[GGA-PBEsol] HfZr2S6 (space group P-3m1, trigonal): volume = 18.3 Å³ per atom
[GGA-PBE] η-Fe5Si3, -2% biaxial strain in the (0001) plane: volume = 11.1 Å³ per atom; vs lab value: unstrained Fe5Si3 (P63/mcm): volume 11.58 Å³/atom (diffraction)
[DFT-LDA] TiCo2Al (space group P4/mmm), -0.8% uniaxial strain along [001]: density of states within about 0.2 eV of the Fermi level = 0.625 states/eV per atom, mean Fermi velocity = 3.039 10⁵ m/s, energy relative to the unstrained cell = 0.282 meV/atom, uniaxial stress, positive in tension = -2.047 GPa
[GGA-PBE] Al4P2AsSb (space group Pmm2, orthorhombic), +1.5% uniaxial strain along [100], other dimensions held (remark: doubtful): static dielectric constant = 11.8
[WC] VWN2 (space group P4/mmm): magnetic moment = 0.23 μB per atom
[Stillinger-Weber (force field)] CdHg2SeTe2 (space group P3m1, trigonal), +3.6% shear strain between [1-100] and [11-20]: energy relative to the unstrained cell = 2.473 meV/atom, shear stress = 0.687 GPa
[GGA-PBEsol] HfFeNO (space group R3m, rhombohedral): density of states within about 0.2 eV of the Fermi level = 0.509 states/eV per atom, mean Fermi velocity = 1.942 10⁵ m/s, spin polarisation near the Fermi level = -99.98 %, largest spin moment on one atom = 2.889 μB
[DFT-LDA] ZnIn2S4, sheet, +3% uniaxial strain along a shortest lattice vector, other dimensions held: energy relative to the unstrained cell = 4.892 meV/atom, uniaxial stress, positive in tension = 3.333 N/m